B₃N₂P (Imm2), +3.6% biaxial strain in the (100) plane by AM05 => E_strained − E_unstrained 42.15 meV/atom, average in-plane stress (σxx + σyy)/2 (tensile > 0) 23.29 GPa
TiNb2Sb (P42/mmc) by DFT (r2SCAN) => D_calc 8.122 g/cm^3, mean nearest-neighbour distance 2.683 Å, cell length a 5.256 Å, lattice parameter c 5.261 Å, Sb-site bond length averaged over the 12 nearest neighbours 2.939 Å
Mo2GaC MAX phase (P63/mmc), +2% biaxial strain in the (0001) plane, other dimensions held by DFT (r2SCAN) (remark: without LO-TO splitting) => highest phonon wavenumber at q = 0 (without LO–TO splitting) 566 1/cm
Mg₂PtPd (P4/mmm) by MACE-MPA-0 (machine-learned potential) (remark: doubtful: it relaxed to a cell whose proportions differ from the given one's by over 8%) => E_form -0.80 eV per atom
Ru₅Ag₃ (Amm2), on the lattice of Ru5Rh3 by DFT (LDA) => mean density of states in a window of roughly ±0.2 eV centred on EF 1.045 states/eV per atom
Cd2ZnF6 (P-3m1) by DFT (PBEsol) => lowest q = 0 optical phonon frequency ν_opt (minus sign if imaginary) -157.4 1/cm, average high-frequency dielectric constant 3.214, n∞ (orientational average) 1.793, Δn (ne − no) 0.037
C49 ZrSi₂, -3% biaxial strain in the (001) plane by hybrid DFT (HSE06) => mean density of states in a window of roughly ±0.2 eV centred on EF 0.161 states/eV per atom, E_strained − E_unstrained 26.04 meV/atom, average in-plane stress (σxx + σyy)/2 (tensile > 0) -8.879 GPa
Sn₇C (Amm2) by SG4 => mean density of states in a window of roughly ±0.2 eV centred on EF 0.302 states/eV per atom
ordered Mg₀.₇₅Zn₀.₂₅Te (Pmm2) by hybrid DFT (HSE06) => mean atomic volume 32.5 Å³ per atom
LiBaScAs₂ (I-4m2) by DFT (LDA) => directional harmonic mean hole mass ⟨1/mh*⟩⁻¹ 0.491 m_e
MgTe (R3m) by DFT (PBEsol) => mean atomic volume 33.4 Å³ per atom [expt.: MgTe (P63mc): volume = 33.00 Å³/atom (diffraction)]
AgHSe (Aem2) by rVV10 => E_form 0.01 eV per atom